Simulation summary

Ga5AlN6 (P3m1) was studied in r2SCAN, where its static permittivity equals 9.5.
Within r2SCAN, Li2MgZnH6 (R3) is found to have an energy of formation of -0.21 eV/atom.
Y4Sn2N (I4/mmm) was studied in r2SCAN, where its phonon-limited resistivity at 300 K equals 143.0 μΩ cm.
Within optB88-vdW, SnSSe (P6₃mc) is found to have a volume of 25.4 Å³/atom.
Within SOGGA, SnHfSi₂O₈ (P2/m) is found to have a mean electron mass of 0.50 m_e.
Sr2Pd2Mn2SiGe3 (C2) was studied in HISS (remark: doubtful), where its volume equals 20.0 Å³/atom.
Within PET-MAD-S 1.6+D3(BJ) (machine-learned potential), rhombohedral alite (Ca₃SiO₅) (+0.5% uniaxial strain parallel to [0001]) is found to have an energy relative to the unstrained cell of 0.167 meV/atom and a uniaxial stress, positive in tension of 0.760 GPa.
Ba2In6BiSb (Amm2) was studied in PBEsol, where its density equals 6.853 g/cm³, its mean distance to the nearest neighbour equals 3.084 Å, its lattice constant a equals 6.870 Å, its lattice constant b equals 6.862 Å, its lattice constant c equals 13.30 Å and its mean distance from Bi to its 5 nearest neighbours equals 3.156 Å.
SrCa₃Mg₂Se₆ (C2) was studied in r2SCAN, where its mean electronic relative permittivity equals 5.297 and its long-wavelength refractive index (mean over directions) equals 2.301.
Within r2SCAN, HfFeIrIn (F-43m) is found to have an energy of formation of -0.36 eV/atom.
Within BLYP, Na3AuTe2 (R-3c) is found to have a calculated band gap of 1.94 eV.
Within HSE06, HfNbCSn (P63mc) is found to have a density of states within about 0.2 eV of the Fermi level of 0.449 states/eV per atom.
CaYPt2 (P4/mmm) was studied in PET-OMat-S (machine-learned potential), where its volume equals 21.6 Å³/atom.
1T-Gd₂CCl₂ (P-3m1) was studied in r2SCAN+D3(BJ), where its calculated band gap equals 0.63 eV. In the lab, it shows a band gap of 0.39 eV (layered trigonal MXene-type, powder, UV-vis-NIR diffuse reflectance).
Within PBEsol, GaAl3AsSb3 (P3m1) (+1.2% uniaxial strain along [0001]) is found to have a volume of 27.9 Å³/atom.
Ca₆Cu₂AuBi₃ (Immm) was studied in PET-MAD-S 1.6 (machine-learned potential), where its energy of formation equals -0.64 eV/atom.